Calculations on Cs2 F6 Pd1 (Fm-3m) (uniaxial strain ε = +2% along [111]) with PBE yield a calculated energy gap of 2.29 eV.
Calculations on Pb2SrCaTi4O12 (I4/mmm) (on the lattice of Ba2SrCaTi4O12) with LDA yield a calculated energy gap of 1.89 eV.
Calculations on Ni1 Pd1 Si1 (P3m1) (uniaxially strained by +1.5% along [1-100], zero transverse strain) with r2SCAN (remark: doubtful: it relaxed to a cell whose proportions differ from the given one's by over 8%) yield a calculated energy gap of 0.00 eV.
With r2SCAN, we obtain for TiSiC2 (P3m1) (P3m1 order with 12% unlike pairs) a calculated energy gap of 0.88 eV.
Calculations on O6 Sn1 Sr2 Zr1 (P4/m) with HSE06@PBE yield a calculated energy gap of 4.82 eV.
With r2SCAN, we obtain for B1 In1 N3 Sc1 (P-3m1) a calculated energy gap of 0.00 eV.
Experimentally, GaAl3O6 (alloy, R-3c) has a band gap of 7.88 eV (film, XPS energy-loss onset). Calculations on GaAl3O6 (R-3) (-1% uniaxial strain along [11-20]) with PBE yield a calculated energy gap of 4.61 eV.
Calculations on Cd1 Mg2 O4 Zn1 (P4/mmm) (under 6 GPa pressure) with r2SCAN yield a calculated energy gap of 0.91 eV.
With HSE06@PBE, we obtain for Cd6 Se1 Te5 (P31m) a calculated energy gap of 1.21 eV.
Measurements on PbO (P4/nmm) find a band gap of 1.96 eV (α, direct). With PBE0, we obtain for alpha-PbO (P4/nmm) a calculated energy gap of 3.11 eV.
With HSE06, we obtain for Ba2 O6 Sn1 Ti1 (Pmm2) (uniaxial strain ε = +1.5% along [001]) a calculated energy gap of 3.17 eV.
With PBE, we obtain for Re1 S8 Sn2 W1 (Pmm2) a calculated energy gap of 0.00 eV.